Computed values

With PBEsol, we obtain for a neutral vacant Al site (Va_Al) in AlBSb2 (space group #160) (28-atom cell) a density of states within about 0.4 eV of the Fermi level of 0.189 states/eV per atom.
Calculations on an Au-on-Ag substitution (Au_Ag) in MgAg2Al (space group #225) (1 in 16) with LDA yield a density of states within about 0.4 eV of the Fermi level of 0.247 states/eV per atom.
With PBE, we obtain for Ni2Cu3Ag (space group #38) (remark: doubtful) a density of states within about 0.4 eV of the Fermi level of 0.734 states/eV per atom.
With PBEsol, we obtain for a neutral vacant O site (Va_O) (site 1 of 6) in CuZnO2 (space group #156) (48-atom cell) a density of states within about 0.4 eV of the Fermi level of 0.594 states/eV per atom.
Calculations on a neutral vacant Ni site (Va_Ni) in Li2NiIn (space group #216) (32-atom cell) with PBE yield a density of states within about 0.4 eV of the Fermi level of 0.435 states/eV per atom.
With PBEsol, we obtain for a neutral Ru vacancy in HfTiRuN3 (space group P3m1) (24-atom cell) (remark: doubtful) a density of states within about 0.4 eV of the Fermi level of 0.316 states/eV per atom.
Calculations on Ti3W2Si3 (space group #193) with r2SCAN (remark: doubtful: the average over energy may be far from the value at the Fermi level itself, and can even change the other way) yield a density of states within about 0.4 eV of the Fermi level of 0.618 states/eV per atom.
With PBE, we obtain for a Ga-on-Si substitution (Ga_Si) (next to 5 Si and 5 W) in TaW3Si8 (space group #69) (1 in 16) a density of states within about 0.4 eV of the Fermi level of 0.258 states/eV per atom.
Calculations on a neutral vacant Se site (Va_Se) (next to 3 Nb) in WNbS2Se2 (space group #156) (24-atom cell) with optB86b-vdW yield a density of states within about 0.4 eV of the Fermi level of 0.265 states/eV per atom.
Calculations on fcc Ga with rSCAN yield a density of states within about 0.4 eV of the Fermi level of 0.369 states/eV per atom.
Calculations on a Cd-on-In substitution (Cd_In) (next to 1 As and 3 Sb) in CuPt-ordered InAs0.5Sb0.5 (1 in 14) with PBEsol yield a density of states within about 0.4 eV of the Fermi level of 0.149 states/eV per atom.
With SCAN, we obtain for a neutral Li vacancy (next to 4 Ag and 4 Li) in Li2AgAl (space group F-43m) (32-atom cell) a density of states within about 0.4 eV of the Fermi level of 0.320 states/eV per atom.
Calculations on a neutral Cu interstitial in TaMoSe4 (space group P-6m2) (24-atom cell) with PBE+D3(BJ) (remark: doubtful) yield a density of states within about 0.4 eV of the Fermi level of 0.274 states/eV per atom.
With LDA, we obtain for V3IrO8 (space group #10) a density of states within about 0.4 eV of the Fermi level of 0.584 states/eV per atom, a spin polarisation near the Fermi level of 36.21 % and a largest spin moment on one atom of 0.614 μB.
With r2SCAN, we obtain for a neutral native Se interstitial (Se_i) in TiSe (space group #62) (32-atom cell) a density of states within about 0.4 eV of the Fermi level of 0.595 states/eV per atom.
With LDA, we obtain for delta-TiH2 (space group Fm-3m) a density of states within about 0.4 eV of the Fermi level of 0.472 states/eV per atom.
With RPBE, we obtain for Si5CGe4 (space group #119) a density of states within about 0.4 eV of the Fermi level of 0.096 states/eV per atom.
Calculations on a Mn-on-Ni substitution (Mn_Ni) in TiCoNiSi6 (space group #8) (1 in 4) with r2SCAN yield a density of states within about 0.4 eV of the Fermi level of 0.359 states/eV per atom.
Calculations on a neutral vacant Cu site (Va_Cu) (next to 8 Al and 2 Cu) in RhCu3Al8 (space group #5) (36-atom cell) with WC yield a density of states within about 0.4 eV of the Fermi level of 0.381 states/eV per atom.
Calculations on a neutral vacant Sn site (Va_Sn) in ordered Sn0.125Ge0.875 (space group #38) (32-atom cell) with GFN1-xTB (tight binding) yield a density of states within about 0.4 eV of the Fermi level of 0.247 states/eV per atom.
Calculations on Zr4Nb2CN5 (space group #156) (far pair) with rSCAN yield a density of states within about 0.4 eV of the Fermi level of 0.304 states/eV per atom.
With r2SCAN+SOC, we obtain for TaMoGe2Si2 (space group I41md) a density of states within about 0.4 eV of the Fermi level of 0.285 states/eV per atom and an energy of mixing from TaGeSi and MoGeSi in the I4mm structure of 19.01 meV/atom.
Calculations on a neutral vacant N site (Va_N) (next to 6 Nb) in ZrNb3C2N2 (space group #156) (32-atom cell) with PBEsol yield a density of states within about 0.4 eV of the Fermi level of 0.369 states/eV per atom.
Calculations on a neutral Si vacancy (next to 4 Si and 4 Zr) in ZrSi2 (space group Cmcm) (54-atom cell) with PBEsol yield a density of states within about 0.4 eV of the Fermi level of 0.231 states/eV per atom.
Calculations on an Au-on-Cu substitution (Au_Cu) in S-phase MgCuAl2 (12.5% Au) with r2SCAN+rVV10 yield a density of states within about 0.4 eV of the Fermi level of 0.254 states/eV per atom.
Experiment gives BaCoO3 (P63/mmc) an ordered moment of 0.53 μB (for Co, by neutron diffraction, on a powder). With LDA, we obtain for 2H-BaCoO3 (space group P63/mmc) a density of states within about 0.4 eV of the Fermi level of 0.467 states/eV per atom, a spin polarisation near the Fermi level of -64.82 % and a largest spin moment on one atom of 0.784 μB.
With PBE, we obtain for Cd substituting for Cu in SrCuP (space group P63/mmc) (12.5% Cd) (remark: doubtful) a density of states within about 0.4 eV of the Fermi level of 0.223 states/eV per atom.
Calculations on a P-on-C substitution (P_C) (site 1 of 2) in Si2CGe (space group #156) (1 in 8) with GFN1-xTB (tight binding) yield a density of states within about 0.4 eV of the Fermi level of 0.136 states/eV per atom.
With WC, we obtain for CoNi2Si6 (space group Immm) a density of states within about 0.4 eV of the Fermi level of 0.190 states/eV per atom.
With r2SCAN, we obtain for a Pb-on-Mo substitution (Pb_Mo) in WMoGeSi3 (space group #99) (1 in 4) a density of states within about 0.4 eV of the Fermi level of 0.314 states/eV per atom.
Calculations on InLiO (space group #123) (under -1.5% of biaxial strain in the (001) plane (on the ordered crystal's own axes)) with SCAN yield a density of states within about 0.4 eV of the Fermi level of 0.152 states/eV per atom.
Calculations on a Sb-on-Se substitution (Sb_Se) (next to 3 Zr) in ZrMoSe2Te2 (space group #156) (25% Sb) with PBEsol yield a density of states within about 0.4 eV of the Fermi level of 0.473 states/eV per atom.